DFT results

Within MS2, B20 CoSi (space group P213) is found to have a magnetic moment of 0.00 μB/atom. monoclinic W18O49 was studied in PBE+D3, where its magnetic moment equals 0.00 μB/atom. MnGeO3 (space group Pbca) was studied in B3LYP (remark: in its own antiferromagnetic order), where its magnetic moment equals 0.00 μB/atom. Within GGA-PBEsol, fluorite-type LaH2 is found to have a magnetic moment of 0.00 μB/atom. trirutile CoSb2O6 was studied in r2SCAN+D4 (remark: in its own antiferromagnetic order), where its magnetic moment equals 0.00 μB/atom. Within r2SCAN meta-GGA, C15 ZrFe2 (space group Fd-3m) is found to have a magnetic moment of 1.19 μB/atom. When it is measured, the net moment is 1.15 μB/atom (at 4.2 K, from the saturation magnetisation, on a single crystal). CdCl2-type NiCl2 (space group R-3m) was studied in PBE+D3 (remark: D3 may have made this false; in its own antiferromagnetic order), where its magnetic moment equals 0.00 μB/atom. TiBr2 (space group P-3m1) was studied in BLYP (remark: it relaxed far from the starting structure; in its own antiferromagnetic order), where its magnetic moment equals 0.00 μB/atom. Within DFT-LDA, K3Mo10O30 (space group C2/m) is found to have a magnetic moment of 0.00 μB/atom. Mn2Ta (space group P63/mmc) was studied in r2SCAN+D3 (remark: in its own antiferromagnetic order), where its magnetic moment equals 0.00 μB/atom. Within B3LYP, C15 Pt2Gd (remark: in its own antiferromagnetic order) is found to have a magnetic moment of 0.00 μB/atom. In experiments on it, the net moment is 2.33 μB/atom (roughly, by magnetic measurements). Within r2SCAN+D3, L12 Pt3Fe (space group Pm-3m) (remark: in its own antiferromagnetic order) is found to have a magnetic moment of 0.00 μB/atom. Experiment gives Fe0.25Pt0.75 (alloy, Fm-3m) a saturation moment per atom of 0.94 μB (4.2 K, magnetization). Within LAK, CeCo3B2 (space group P6/mmm) is found to have a magnetic moment of 0.00 μB/atom. pyrophanite (TiMnO3) (space group R-3) was studied in BLYP (remark: in its own antiferromagnetic order), where its magnetic moment equals 0.00 μB/atom. Ga2EuSe4 (space group Fddd) was studied in GGA-PBEsol, where its magnetic moment equals 0.00 μB/atom. Within HSE06 hybrid DFT, DyFeO3 (space group Pnma) (remark: in its own antiferromagnetic order; 4f moments left out) is found to have a magnetic moment of 0.00 μB/atom. CuTm2BaO5 (space group Pnma) was studied in BLYP (remark: in its own antiferromagnetic order; 4f moments left out), where its magnetic moment equals 0.00 μB/atom. scheelite-type WEuO4 was studied in HSE06+D3 (remark: D3 may have made this false), where its magnetic moment equals 1.17 μB/atom. Within rVV10, PtGd (space group Pnma) is found to have a magnetic moment of 3.57 μB/atom. Experiment gives PtGd (Pnma) a saturation moment per atom of 3.35 μB (polycrystal, 4.2 K, spontaneous magnetization). Co3O4 (space group Fd-3m) was studied in vdW-DF2 (remark: in its own antiferromagnetic order), where its magnetic moment equals 0.00 μB/atom. Within vdW-DF-cx, L12 AlZr3 is found to have a magnetic moment of 0.00 μB/atom. Within PBE+D3, alpha-FeLiPO4 (remark: D3 may have made this false; in its own antiferromagnetic order) is found to have a magnetic moment of 0.00 μB/atom. In experiments on FeLiPO4 (Pnma), the saturation moment per atom is 0.6286 μB (orthorhombic olivine, single crystal, in a saturating field, 5 K, pulsed-field magnetization). Within vdW-DF3-opt2, Mn3Sm2Sb4S12 (space group C2/m) (remark: in its own antiferromagnetic order; 4f moments left out) is found to have a magnetic moment of 0.00 μB/atom. Within r2SCAN meta-GGA, K2Mn(SO4)2·2H2O (space group P-1) (remark: in its own antiferromagnetic order) is found to have a magnetic moment of 0.00 μB/atom. Within vdW-DF2, C14 Os2Sc is found to have a magnetic moment of 0.00 μB/atom. full-Heusler MnCo2Ge was studied in B3LYP, where its magnetic moment equals 1.30 μB/atom. Experimentally, it has a saturation moment per atom of 1.21 μB (L2_1). Within RPBE, PdMn (space group Pm-3m) (remark: in its own antiferromagnetic order) is found to have a magnetic moment of 0.00 μB/atom. Ba2Cu3O4Cl2 (space group I4/mmm) was studied in vdW-DF3-opt2, where its magnetic moment equals 0.07 μB/atom. UAs2 (space group P4/nmm) was studied in revPBE+D3 (remark: in its own antiferromagnetic order), where its magnetic moment equals 0.00 μB/atom. A15 PbNb3 (space group Pm-3n) was studied in HSEsol, where its magnetic moment equals 0.17 μB/atom. Within rev-vdW-DF2, EuLiPSe4 (space group Ama2) (remark: in its own antiferromagnetic order) is found to have a magnetic moment of 0.00 μB/atom. ScGdS3 (space group Pnma) was studied in B3LYP (remark: in its own antiferromagnetic order), where its magnetic moment equals 0.00 μB/atom.